orthorhombic CoIr₃Ru₂ in Amm2, #38, +2% uniaxial strain parallel to [100] by DFT (PBEsol) -> longest center-to-vertex distance in the Ir coordination polyhedron 2.739 angstrom, avg. transverse strain εT -0.479 %
orthorhombic Zn₆Co₅Mn in Cmmm, #65 by PET-OMat-S (machine-learned potential) -> lowest optical phonon frequency at Γ (imaginary shown as negative) 13.37 cm⁻¹
orthorhombic In₃GaN₄ in Imm2, #44 by DFT (PBEsol) -> density of electronic states g(E) within roughly 0.2 eV on either side of the Fermi level 0.039 states/eV per atom
rhombohedral BiInLiCs in R3m, #160 by DFT (PBEsol) -> shear modulus (VRH average) 10.32 GPa, Hill Young's modulus EH 25.84 GPa, elastic tensor component C11 33.59 GPa, elastic tensor component C12 11.48 GPa, elastic tensor component C13 9.88 GPa
Mg2Cd2TeSe3 in Pm by hybrid DFT (HSE06) -> theoretical density 4.528 g/cm3, mean nearest-neighbor separation 2.627 angstrom, a-axis lattice constant 7.532 angstrom, b 8.726 angstrom, lattice constant c 7.549 angstrom, β (conventional cell) 109.4 deg
tetragonal InPt₂Sc₃ in P4/mmm, #123 by DFT (r2SCAN) -> cell volume per atom 19 A^3/atom
trigonal AuPd₂Te₆ in P-31m, #162, ε_biax = +2.4% in the (0001) plane, all other strains zero by DFT (PBEsol) -> computed band gap 0.0 eV
trigonal Al₅Ga₃N₇As in P3m1, #156 by AM05 -> density of electronic states g(E) within roughly 0.4 eV on either side of the Fermi level 0.083 states/eV per atom
cubic Cu₄IrTa in F-43m, #216 by DFT (r2SCAN) -> cell volume per atom 13 A^3/atom
B2 scandium monoarsenide by rSCAN -> E_form -1.0 eV/atom; vs experimental value: ScAs (Fm-3m): formation enthalpy -268 kJ/mol (298 K, thermochemical tables)
cubic TaSb in P2₁3, #198 by hybrid DFT (HSE06) -> cell volume per atom 20 A^3/atom
TiFeNi2 in I4/mmm, on the lattice of TiFePt2 by PET-OMat-S (machine-learned potential) -> bulk modulus 69 GPa
PtPdGeSi in Pm, +2% uniaxial strain along [001] by rSCAN -> computed band gap 0.0 eV
D023 Pd₃Mn by DFT (PBEsol) (remark: not the ground state) -> density of electronic states g(E) within roughly 0.2 eV on either side of the Fermi level 0.974 states/eV per atom, degree of spin polarisation around EF 7.94 %, maximum spin magnetic moment on a single atom 3.954 μ_B; vs experimental value: ordered moment 4.1 μB (tetragonal, for Mn, 77 K)
rhombohedral Cu₂AgCo₂ in R-3m, #166 by DFT (PBEsol) -> net magnetization 0.6 μ_B/atom
monoclinic GePtS₃Se in Pm, #6 by rev-vdW-DF2 (remark: without LO-TO splitting) -> highest phonon wavenumber at q = 0 (without LO–TO splitting) 334 cm⁻¹
trigonal Mg₄Cd₂Se₃Te₃ in P3m1, #156 by DFT (PBEsol) (remark: doubtful) -> mean high-frequency relative permittivity 6.189, n∞ (orientational average) 2.488
rhombohedral Ru₄Ti₃Mg in R-3m, #166, using the MgTi₃Fe₄ cell parameters by DFT (r2SCAN) -> bulk modulus 217 GPa
NiAu2Sn4 in R-3m by DFT (PBEsol) -> density of electronic states g(E) within roughly 0.2 eV on either side of the Fermi level 0.446 states/eV per atom
tetragonal Sn₂Zr in I4₁/amd, #141 by PET-OMat-S (machine-learned potential) -> shear modulus (VRH average) 37.38 GPa, Hill Young's modulus EH 96.43 GPa, elastic tensor component C11 120.1 GPa, elastic tensor component C12 75.29 GPa, elastic tensor component C13 50.17 GPa, elastic tensor component C33 104.7 GPa
orthorhombic AuAg₃Ti₃ in Cmmm, #65, biaxially strained by -2.4% in the (010) plane by DFT (PBEsol) -> longest center-to-vertex distance in the Au coordination polyhedron 3.235 angstrom, (010) out-of-plane strain 3.328 %
rhombohedral Ag₃Na₃As₂ in R-3m, #166, using the Na₃Ag₃Sb₂ cell parameters by hybrid DFT (HSE06) -> computed band gap 1.0 eV
monoclinic CaSF in C2/m, #12 by RPA@r2SCAN -> E_form -2.8 eV/atom
monoclinic C₅H₅FIN in P2₁/m, #11 by rVV10 -> E_form -0.3 eV/atom